Simulation summary

Crystal  Space group  Method  Result  experimental value
Z-phase NbCrN  -  OFR2  V/N 11.0 Å³/atom  volume 11.36 Å³/atom (diffraction)
WTiSi2  P21/m  PBEsol+DMFT  calculated band gap 0.00 eV  -